{"compound": "orthorhombic Ag2HgSI2", "space_group": "Cmc21, no. 36", "method": "r2SCAN+rVV10", "net magnetic moment [μB/atom]": 0.00}
{"compound": "orthorhombic Zn2AlSbSe2", "space_group": "Imm2, no. 44", "method": "a calculation of effective masses (r2SCAN on HSE06's structure, without spin-orbit coupling)", "hole mass in the lightest direction [mₑ]": 0.14, "holes' distance to the next band at their edge [eV]": 0.43, "electrons' least distance to the next band, among the states near their edge [eV]": 1.56, "holes' least distance to the next band, among the states near their edge [eV]": 0.34, "mean mass of the heavier carrier in r2SCAN [mₑ]": 0.37}
{"compound": "tetragonal GaAsO4", "space_group": "I-4, no. 82", "method": "r2SCAN", "mean electron effective mass [m_e]": 0.51}
{"compound": "tetragonal Be2AuInTe4", "space_group": "I-4, no. 82", "method": "r2SCAN", "net magnetic moment [μB/atom]": 0.00}
{"compound": "B2 RuAl", "space_group": "Pm-3m", "system": "wavelength: 800, thickness: 10", "method": "PBEsol, for the best-conducting or the mean polarisation", "energy of the lowest plasmon for the best-conducting or the mean polarisation [eV]": 22.34}
{"compound": "Ca5Si2N6", "space_group": "C2/m", "method": "r2SCAN", "electronic permittivity by r2SCAN": 4.74}
{"compound": "monoclinic RbSbS2", "space_group": "C2/c, no. 15", "method": "r2SCAN+rVV10", "density [g/cm³]": 3.56, "energy above competing phases [meV/atom]": 15, "cohesive energy [eV/atom]": 3.30}
{"compound": "monoclinic NaSbO2", "space_group": "C2/c, no. 15", "method": "r2SCAN", "mean electron effective mass [m_e]": 0.42}
{"compound": "orthorhombic K2CdTe2", "space_group": "Immm, no. 71", "system": "start: r²SCAN", "method": "G0W0@r2SCAN", "least direct gap by G0W0 from r2SCAN [eV]": 1.79, "excess of the least direct gap over the band gap by G0W0 from r2SCAN [eV]": 0.18}
{"compound": "monoclinic Sb2O2IBr", "space_group": "Cm, no. 8", "method": "HSE06", "calculated least direct gap [eV]": 3.19}
{"compound": "orthorhombic MoOsB4", "space_group": "Pmma, no. 51", "method": "r2SCAN", "volume [Å³/atom]": 9.2}
{"compound": "Lu6UO12", "space_group": "R-3", "method": "r2SCAN", "formation energy [eV/atom]": -3.80}
{"compound": "rhombohedral Ca2P", "space_group": "R-3m, no. 166", "method": "r2SCAN+rVV10, for the best-conducting or the mean polarisation", "photon energy at which transitions between bands give an ε2 of 1 for the best-conducting or the mean polarisation [eV]": 1.22, "energy of the lowest plasmon for the best-conducting or the mean polarisation [eV]": 0.98}
{"compound": "cubic KAgSe", "space_group": "P213, no. 198", "system": "element: K", "method": "a learned potential, harmonic, on a structure that the potential relaxed and DFT didn't", "lowest optical phonon at Γ (negative if imaginary) by a learned potential [cm⁻¹]": 42, "highest phonon at Γ without the LO shift by a learned potential [cm⁻¹]": 185, "lowest phonon among the waves that double the cell (negative if imaginary) by a learned potential [cm⁻¹]": 28, "most imaginary phonon (negative, or 0 if there is none) by a learned potential [cm⁻¹]": 0, "top of the phonon spectrum by a learned potential [cm⁻¹]": 199, "mean phonon frequency by a learned potential [cm⁻¹]": 108}
{"compound": "rhombohedral RbBr3", "space_group": "R-3m, no. 166", "method": "DD-r2SCANH with spin-orbit coupling", "calculated band gap [eV]": 3.89}
{"compound": "monoclinic Si3O4NF", "space_group": "Cm, no. 8", "method": "r2SCAN", "volume [Å³/atom]": 13.1}
{"compound": "tetragonal Nb2SiB2", "space_group": "P4/mbm, no. 127", "method": "PBEsol", "density [g/cm³]": 6.91, "states at Fermi level [per eV per atom]": 0.71}
{"compound": "AgF", "space_group": "F-43m", "method": "r2SCAN", "volume [Å³/atom]": 19.1, "experiment": "AgF (Fm-3m): volume 14.89 Å³/atom (diffraction)"}
{"compound": "tetragonal Nb2Te", "space_group": "P4/mmm, no. 123", "method": "r2SCAN+D4, from the Fermi surface", "mean plasma frequency [eV]": 3.54}
{"compound": "hexagonal Zr6CoAl2", "space_group": "P-62m, no. 189", "method": "r2SCAN", "formation energy [eV/atom]": -0.33}
{"compound": "BaPt2Al2", "space_group": "P4/nmm", "method": "PBEsol", "volume [Å³/atom]": 20.5}
{"compound": "orthorhombic BaAuTl2Bi", "space_group": "Cmcm, no. 63", "method": "r2SCAN", "formation energy [eV/atom]": -0.46}
{"compound": "Y6UO12", "space_group": "R-3", "method": "r2SCAN", "share of the lattice thermal conductivity that is tunnelling between modes at 300 K by the Boltzmann equation in r2SCAN [%]": 10, "ratio of the lattice thermal conductivity in r2SCAN at 300 K in the best direction to that in the worst": 1.3, "lattice thermal conductivity in r2SCAN at 300 K in the worst direction [W/(m K)]": 4.54, "mean width of the phonons, as a share of their frequency, in r2SCAN at 300 K [%]": 2.1, "lattice thermal conductivity in its best direction at 300 K by the Boltzmann equation in r2SCAN [W/(m K)]": 5.79, "free path beyond which half of the heat is carried at 300 K by the Boltzmann equation in r2SCAN [nm]": 48.3}
{"compound": "ThAuSi", "space_group": "P-6m2", "method": "PBEsol", "phonon-limited resistivity at 300 K [μΩ cm]": 91.7}